Computed values

DFT (PBE) run on SnSi₂Ge₃ [Imm2], ε_biax = +2.4% in the (001) plane (remark: without LO-TO splitting) finished: highest phonon wavenumber at q = 0 (without LO–TO splitting) = 368 cm^-1
DFT (PBEsol) run on InAlAsSb [Pmm2], ε_biax = +0.5% in the (001) plane finished: energy difference ΔE with respect to the unstrained lattice = 0.337 meV atom⁻¹, mean in-plane stress (negative in compression) = 0.370 GPa
DFT (LDA) run on ReBiO₄ [Cmcm], -3% [001] uniaxial strain, lateral dimensions fixed finished: mean density of states in a window of roughly ±0.4 eV centred on E_F = 0.225 states/eV per atom, energy difference ΔE with respect to the unstrained lattice = 9.491 meV atom⁻¹, σ (uniaxial, tension positive) = -7.347 GPa
DFT (PBEsol) run on Co₂AuCu₃Sn₆ [P312], under uniaxial strain of +2.4% in the [112̄0] direction finished: mean density of states in a window of roughly ±0.4 eV centred on E_F = 0.527 states/eV per atom, σ (uniaxial, tension positive) = 2.401 GPa
DFT (PBEsol) run on ZrTaWN3 [P3m1], at 5 GPa finished: mean atomic volume = 11 Å3/atom
DFT (r2SCAN) run on Ni2GeSi [Pmc21] finished: mean density of states in a window of roughly ±0.2 eV centred on E_F = 0.267 states/eV per atom
optB88-vdW run on NbReS₂Se₂ [R3m] finished: mean atomic volume = 20 Å3/atom
PBE+U run on LaFeGa₂O₆ [I4̄2m] finished: maximum local spin moment = 4.145 Bohr magnetons
PBE+D3(BJ) run on WMoS₂Se₂ [Pm] finished: m_h* (harmonic average over directions) = 0.749 m_e
DFT (PBE) run on Sn₂GeSiO₈ [Pm] finished: minimum distance from Si to its nearest neighbors = 1.772 Å, distance from Si to its farthest first-shell neighbor = 1.923 Å
PBE+U run on Ag₅CoF₈ [R3̄m] finished: lattice parameter a = 6.843 Å, cell parameter along the c axis = 17.34 Å
DFT (PBEsol) run on MoIrGe₂ [P2₁], ε_biax = -1.6% in the (001) plane finished: mean density of states in a window of roughly ±0.2 eV centred on E_F = 0.626 states/eV per atom, energy difference ΔE with respect to the unstrained lattice = 4.190 meV atom⁻¹, mean in-plane stress (negative in compression) = -2.993 GPa
DFT (PBE) run on Sn₃Si₇ [R3m], under uniaxial strain of +3% in the [112̄0] direction finished: mean density of states in a window of roughly ±0.2 eV centred on E_F = 0.038 states/eV per atom
PBE+D3 run on SnP₂S₆, atomically thin sheet finished: computed energy band gap = 1.3 eV
hybrid DFT (HSE06) run on GaAs [R-3m] (remark: doubtful: the step to a band edge, which was taken from another method's bands, may not hold here) finished: computed smallest valence-to-conduction band gap at the same k-point = 0.902 eV [lab value: GaAs (zincblende, F-43m): band gap = 1.42 eV (297 K, earlier measurement quoted from literature)]
PBE+D3(BJ) run on AlB₃N₄ [Imm2] finished: distance from B to its farthest first-shell neighbor = 1.569 Å
rev-vdW-DF2 run on WMoSe₃Te [P3m1], ε_biax = +1.6% in the (0001) plane, all other strains zero finished: energy difference ΔE with respect to the unstrained lattice = 6.644 meV atom⁻¹, mean in-plane stress (negative in compression) = 3.075 GPa
DFT (PBEsol) run on Ga3P2As [P3m1], on the lattice of In3P2As finished: mean nearest-neighbour distance = 2.547 Å, average distance from the Ga site to its 4 nearest neighbors = 2.576 Å
revPBE+D3(BJ) run on Al2PAs [Pmn21] finished: m_h* (harmonic average over directions) = 0.351 m_e
MACE-MPA-0 (machine-learned potential) run on Zn₂InAlO₅ [P6₃/mmc] finished: single-crystal elastic constant C44 = 42.77 GPa, ν_VRH = 0.350, polycrystalline longitudinal sound velocity = 6.360 km/s, transverse wave speed c_T in a polycrystalline solid = 3.054 km/s, elastic-constant Debye temperature T_D = 448.1 K
DFT (PBEsol) run on WAs [P63mc] finished: mean density of states in a window of roughly ±0.2 eV centred on E_F = 0.956 states/eV per atom
optB88-vdW run on TiSi (titanium monosilicide) [Cmmm] finished: mean atomic volume = 15 Å3/atom
DFT (PBEsol) run on NaCl-type cerium monophosphide finished: mean atomic volume = 23 Å3/atom [lab value: volume = 25.63 Å³/atom (diffraction)]
PBEsol+SOC run on GeBiSbSe₄ [I4̄m2] (remark: doubtful: it includes the strain energy of another functional's geometry) finished: formation enthalpy = -0.2 eV atom⁻¹